GeSiO4 (P3121) / r²SCAN / pressure coefficient of the highest-frequency mode 0.7 cm-1/GPa / Gruneisen parameter of the highest phonon mode 0.02 / minimum phonon Gruneisen parameter with a low-frequency cutoff of 50 cm-1 -0.13 / volumetric elastic modulus 42 GPa
trigonal Se / r²SCAN+rVV10 / pressure coefficient of the highest-frequency mode -10.8 cm-1/GPa / Gruneisen parameter of the highest phonon mode -0.71 / minimum phonon Gruneisen parameter with a low-frequency cutoff of 50 cm-1 -0.71 / volumetric elastic modulus 15 GPa; vs observed: bulk modulus = 14.9 GPa (single crystal, high-pressure single-crystal X-ray diffraction)